Computed values

HSEsol predicts that alpha-Fe2O3 has a lattice constant a of 4.988 Å and a lattice constant c of 13.626 Å. As measured, Fe2O3 (R-3c) has a = 5.034, c = 13.744 Å (powder XRD).